Sn4P7N (space group R3) by WC (remark: doubtful: it includes the strain energy of another functional's geometry) -> formation energy 0.0 eV/atom
rhombohedral AlCuNi₂ (space group R3̄m) by DFT (PBEsol) -> formation energy -0.1 eV/atom; vs experiment: AlCuNi2 (alloy, Pm-3m): formation enthalpy -155.6 kJ/mol (high-temperature direct reaction calorimetry)
trigonal CrI₆LiRb₂ (space group P3̄m1) by PET-OMat-S (machine-learned potential) -> formation energy -1.1 eV/atom
La4Pd4ZnSn3 (space group Pm) by rev-vdW-DF2 (remark: doubtful: it includes the strain energy of another functional's geometry) -> formation energy -0.8 eV/atom
monoclinic ordered Ta₁.₅Nb₁.₅S₄ (space group Pm) by HSE06 hybrid DFT (remark: doubtful: it includes the strain energy of another functional's geometry) -> formation energy -1.2 eV/atom
tetragonal Ag₃AuIn₈ (space group P422) by DFT-LDA -> formation energy -0.1 eV/atom
Ba3Cu6SiGe2 (space group C2/m) by DFT (PBEsol) -> formation energy -0.3 eV/atom
triclinic La₂O₉W₂ (space group P1̄) by rev-vdW-DF2 (remark: doubtful: it includes the strain energy of another functional's geometry) -> formation energy -3.0 eV/atom; vs experiment: formation enthalpy -3707 kJ/mol
orthorhombic GaNi₂Y₂ (space group Immm) by HSE06 hybrid DFT (remark: doubtful: it includes the strain energy of another functional's geometry) -> formation energy -0.6 eV/atom
tetragonal CaPb₄SeTe₄ (space group I4/m) by HSE06 hybrid DFT -> formation energy -0.8 eV/atom
orthorhombic ordered Hf₀.₅Ti₁.₅Pt₃Ni₃ (space group Fmm2) by DFT (PBEsol) -> formation energy -0.8 eV/atom
monoclinic Ca₂InPdPt (space group C2) by HSE06 hybrid DFT -> formation energy -0.9 eV/atom
hexagonal ordered Zr₆IrTe₀.₅Se₁.₅ (space group P6̄) by SOGGA (remark: doubtful: it includes the strain energy of another functional's geometry) -> formation energy -0.8 eV/atom
pyrochlore Lu₂O₇Ti₂ by OFR2 (remark: doubtful: it includes the strain energy of another functional's geometry) -> formation energy -3.4 eV/atom
monoclinic Ba₃O₈Sr₃Zr (space group C2/m) by r2SCAN meta-GGA -> formation energy -3.1 eV/atom
monoclinic Cd₃SSe₂ (space group Cc) by BLYP (remark: doubtful: it includes the strain energy of another functional's geometry) -> formation energy -0.7 eV/atom
CaCuZnAl (space group R3m) by HSE06 hybrid DFT (remark: doubtful: it includes the strain energy of another functional's geometry) -> formation energy -0.2 eV/atom
monoclinic ordered Hf₀.₂₅Zr₀.₇₅CoZn (space group Cm) by PET-OMat-S (machine-learned potential) -> formation energy -0.4 eV/atom
monoclinic Al₂Cu₃GaSe₆ (space group C2) by PET-OMAD-S (machine-learned potential) -> formation energy -0.5 eV/atom
rhombohedral F₃InK (space group R3̄) by DFT (PBEsol) -> formation energy -2.5 eV/atom
rhombohedral BaGaPd₂ (space group R3̄m) by DFT (PBEsol) -> formation energy -0.7 eV/atom
orthorhombic ordered WGe₀.₇₅Si₁.₂₅ (space group Amm2) by DFT (PBEsol) -> formation energy -0.3 eV/atom
orthorhombic ordered RbAgCd₀.₅Hg₀.₅Se₂ (space group C222) by r2SCAN+rVV10 -> formation energy -0.7 eV/atom
orthorhombic Sc₆SiZn₅ (space group Cmmm) by DFT-LDA (remark: doubtful: it includes the strain energy of another functional's geometry) -> formation energy -0.5 eV/atom